Calculated properties

According to PBEsol, tungsten diarsenide (WAs2) [P-6m2, hexagonal] has a volume of 19 Å³ per atom. According to GFN1-xTB (tight binding), B2PAs [I-42d, tetragonal] (-0.8% (100) biaxial strain) has a volume of 12 Å³ per atom. According to vdW-DF-cx, 1T-NbSe2 [P-3m1] (+0.75% uniaxial strain along [1-100]) has a volume of 22 Å³ per atom. In experiments on unstrained NbSe2 (P-6m2), the volume is 21.56 Å³/atom (diffraction). According to r2SCAN, Li5NBr2 [Immm, orthorhombic] (at 12 gigapascals) has a volume of 13 Å³ per atom.